NiPdSi (P6$_3$/mmc) by revPBE -> electronic DOS g(E$_F$) 0.551 states/eV per atom
Al$_4$CdCo (Pmma) by MACE-MPA-0 (machine-learned potential) (remark: without LO-TO splitting) -> ω$_{max}$(Γ) 375 1/cm
CrMoO$_6$ (P4mm), with the lattice vectors of WMoO$_6$ by GGA-PBE (remark: doubtful) -> average distance from each atom to its closest neighbor 1.750 Å, mean distance between the chromium site and the 5 closest atoms 1.800 Å
AlO$_4$V$_2$ (I4$_1$/amd), biaxial ε$_∥$ = -1.5%, (001) plane by LDA -> calculated E$_g$ 0.0 eV
B1 CNb, (001) plane strained biaxially by +2.4%, remaining dimensions unchanged by PET-MAD-S 1.6 (machine-learned potential) -> lowest zone-centre optic mode frequency (negative when imaginary) 384.1 1/cm
NiPS3 (C2/m) by rev-vdW-DF2 -> volume per atom 18 Å3/atom
BaHSiY (P$\bar{6}$m2) by GGA-PBEsol -> volume per atom 24 Å3/atom
GeSi7C8 (Pm) by HSE06@PBE -> calculated E$_g$ 3.1 eV
chalcopyrite AgInS$_2$ by r2SCAN+D3(BJ) -> Voigt–Reuss–Hill shear modulus 13.92 GPa, VRH Young's modulus 38.87 GPa, single-crystal elastic constant C11 73.35 GPa, single-crystal elastic constant C12 57.05 GPa, single-crystal elastic constant C13 56.61 GPa
ordered In$_{0.5}$Ga$_{0.5}$N (P3m1) by HSE06+D3(BJ) -> calculated E$_g$ 1.4 eV [observed: In0.5Ga0.5N (alloy, wurtzite, P63mc): band gap = 1.75 eV (film, 295 K, optical absorption)]
wurtzite AlN (P63mc), +0.5% biaxial strain in the (10-10) plane by revPBE+D3(BJ) -> harmonic average of the effective mass of holes over crystal directions 0.679 m0, strain energy per atom 0.688 meV atom⁻¹, avg. in-plane stress (+ = tension) 2.017 GPa
InNi$_2$Sb (Fm$\bar{3}$m), under 6 GPa pressure by MACE-MPA-0 (machine-learned potential) -> volume per atom 16 Å3/atom
In3P2As (I-4m2) by GGA-PBE -> transverse sound velocity v$_t$ of the polycrystalline aggregate 2.391 km/s, Debye temperature from elastic constants 262.1 K
Cu3Au-type Au$_3$Fe by WC (remark: not the ground state) -> average DOS within approximately ±0.2 eV of the Fermi level 1.409 states/eV per atom, near-E$_F$ spin polarization -79.71 %, Voigt–Reuss–Hill shear modulus 9.06 GPa, VRH Young's modulus 26.72 GPa, single-crystal elastic constant C11 180.2 GPa, single-crystal elastic constant C12 169.6 GPa
MnCo3Ni (R3m), at 2 GPa by PET-OMat-S (machine-learned potential) -> volume per atom 11 Å3/atom
rutile NiF2 (P42/mnm), +1.6% biaxial strain in the (001) plane by GGA-PBEsol -> lattice strain Δd/d$_0$ of the (001) planes -1.447 %
HfS$_4$Sn (P3m1), [1$\bar{1}$00]–[11$\bar{2}$0] shear strain: +0.75% by HSE06@PBE -> calculated minimum direct band gap 2.675 eV
C$_3$PbSi$_2$ (Imm2), uniaxial strain ∥ [010]: +2.4% by GGA-PBEsol -> volume per atom 13 Å3/atom
OZn, [0001]–[11$\bar{2}$0] shear strain: +1.8% by GGA-PBE (remark: without LO-TO splitting) -> ω$_{max}$(Γ) 511 1/cm [observed: OZn (P63mc): highest zone-centre phonon = 552 cm⁻¹ (the silent B1 mode, at 10 K, by inelastic neutron scattering, on a single crystal)]
defect chalcopyrite Al$_2$Se$_4$Zn, uniaxial strain ∥ [001]: -2% by GGA-PBE -> average lateral strain 0.733 %
LaGdO2Se (P3m1) by MACE-MPA-0 (machine-learned potential) -> volume per atom 20 Å3/atom
Tl3AsSe3 (R3m) by GGA-PBE -> volume per atom 31 Å3/atom [observed: volume = 28.50 Å³/atom (diffraction)]
GdO$_3$Y (P3m1), uniaxial strain ∥ [1$\bar{1}$00]: +2% by PET-OMat-S+D3(BJ) (machine-learned potential) -> strain energy per atom 1.084 meV atom⁻¹, uniaxial stress (tension positive) 1.207 GPa
S$_2$W (P6$_3$/mmc), biaxial ε$_∥$ = -3%, (0001) plane by PBE+D3(BJ) -> volume per atom 17 Å3/atom [observed: unstrained S2W (P63/mmc): volume = 17.68 Å³/atom (diffraction)]
WC-type CV by r²SCAN -> volume per atom 9 Å3/atom [observed: CV (Fm-3m): volume = 9.14 Å³/atom (diffraction)]
6H-CSi by Vashishta (force field) -> volume per atom 10 Å3/atom [observed: volume = 10.36 Å³/atom (6-layer polytype, diffraction)]
Co$_3$FeMnNi$_3$ (R$\bar{3}$m), biaxial ε$_∥$ = +1.5%, (0001) plane by GGA-PBEsol -> lattice parameter a 5.000 Å, lattice constant c 12.10 Å, ρ$_{calc}$ 8.816 g cm⁻³, average distance from each atom to its closest neighbor 2.480 Å, shortest Co nearest-neighbour distance 2.480 Å, distance from cobalt to the furthest atom in its first coordination sphere 2.500 Å
Zn3InAlO6 (R3m) by PBE+U -> calculated E$_g$ 1.8 eV
Ta2S5 (P2/m), at 3 GPa by LAK -> calculated E$_g$ 0.0 eV
ordered AuCl$_{0.25}$I$_{0.75}$ (Cm), under 0.5 GPa pressure by HSE06@PBE -> calculated minimum direct band gap 2.718 eV
PbSnS2, sheet, -0.75% biaxial strain in its plane by RPBE -> average electron effective mass 0.19 m0
wurtzite AsIn, with the lattice vectors of InP by PET-MAD-S 1.6 (machine-learned potential) -> bulk modulus B$_0$ 87 GPa [observed: unstrained AsIn (F-43m): bulk modulus = 61 GPa]